AM05 run on rocksalt strontium selenide finished: elastic constant C33 = 99.0 GPa, elastic constant C44 = 21.5 GPa, elastic constant C66 = 21.5 GPa
DFT-LDA run on Y3Ga5O12 (Ia-3d) finished: longitudinal speed of sound = 7.12 km/s, transverse speed of sound = 3.86 km/s, Debye temperature = 574 K [measured: Debye temperature 584.5 K (garnet)]
r²SCAN0 run on kesterite CZGS, structure from r2SCAN relaxation finished: calculated band gap = 2.81 eV [measured: band gap 2.07 eV (300 K, optical transmission)]
r²SCAN0 run on barium magnesium fluoride (Cmc2_1) finished: bulk modulus = 63 GPa [measured: bulk modulus 60.65 GPa (orthorhombic, 293 K, adiabatic, Hill average of measured single-crystal constants, ultrasonic pulse)]
optB88-vdW run on NaNO2 (Imm2) finished: elastic constant C33 = 71.7 GPa, elastic constant C44 = 14.1 GPa, elastic constant C66 = 8.6 GPa
rVV10 run on indium(III) antimonide finished: TO phonon at Γ = 164 cm⁻¹ [measured: zone-centre TO phonon 22.9 meV (zinc blende, single crystal, 300 K)]
AM05 run on TiAu2 (I4/mmm) finished: lattice constant a = 3.408 Å, lattice constant c = 8.453 Å [measured: a = 3.419 Å]
B3LYP run on cubic CsSnCl3 (Pm-3m) finished: lattice constant a = 5.696 Å [measured: a = 5.589 Å (powder XRD)]
hybrid DFT (HSE06) run on lead tetraborate (Pmn2_1) finished: calculated least direct gap = 6.29 eV
HSEsol run on aluminate sodalite Ca4Al6WO16 (I-43m) finished: bulk modulus = 92 GPa [measured: Ca4Al6WO16 (sodalite type): bulk modulus 59 GPa]
r²SCANh run on hexagonal Laves phase CaMg2 finished: lattice constant a = 6.200 Å, lattice constant c = 10.228 Å [measured: a = 6.23 Å (hP12)]
DFT-LDA run on EuPd2Si2 (I4/mmm) (remark: the same as without the splitting, since it is a metal in LDA) finished: highest phonon at Γ with LO-TO splitting = 385 cm⁻¹
r²SCAN+rVV10 with independent particles and HSE06's gap, where absorption reaches 1 per μm run on Cs2AgBiCl6 double perovskite (Fm-3m), on the r2SCAN+rVV10 structure (remark: by direct transitions alone, 1.08 eV above the indirect gap) finished: calculated optical gap = 3.83 eV [measured: band gap 2.77 eV (elpasolite (double perovskite), powder, indirect)]
HSE06, corrected for spin-orbit coupling run on BiVO2(SeO3)2 (P21/c) (remark: it relaxed far from the starting structure) finished: calculated band gap = 3.86 eV
r²SCAN+D3 run on ulexite (NaCaB5O6(OH)6·5H2O) finished: elastic constant C33 = 70.2 GPa, elastic constant C44 = 19.2 GPa, elastic constant C66 = 13.8 GPa
DFT-LDA run on zincblende aluminium phosphide (F-43m) finished: TO phonon at Γ = 440 cm⁻¹ [measured: zone-centre TO phonon 13.2 THz]
B3LYP run on Ba4Au3Ge20 (Pm-3n) finished: volume = 25.1 Å³ per atom [measured: volume 23.32 Å³/atom (diffraction)]
vdW-DF3-opt2 run on KInS2 (C2/c) finished: calculated band gap = 2.02 eV
PBE+D3 run on CoCO3 (R-3c) (remark: D3 may have made this false) finished: lattice constant a = 4.669 Å, lattice constant c = 14.835 Å [measured: a = 4.66, c = 14.979 Å (calcite structure, powder, 300 K, energy-dispersive XRD)]
HSE06+D3 run on palladium thiophosphate (P-3m1) finished: lattice constant a = 6.757 Å, lattice constant c = 7.164 Å [measured: a = 6.836, c = 7.239 Å (diffraction)]
PBE0 run on tantalum trichloride (C2/m) finished: net magnetic moment = 0.00 μB per atom
DFT (PBEsol) run on chalcopyrite lithium gallium telluride finished: formation energy = -0.58 eV per atom
r²SCAN+D4 run on modified-fluorite ruthenium(IV) oxide finished: formation energy = -1.17 eV per atom [measured: RuO2 (P42/mnm): formation enthalpy -305 kJ/mol, or -1.054 eV/atom]
revPBE+D3 run on γ-silicon nitride (Fd-3m) finished: formation energy = -1.12 eV per atom [measured: formation enthalpy -776 kJ/mol (powder, oxide melt drop solution calorimetry)]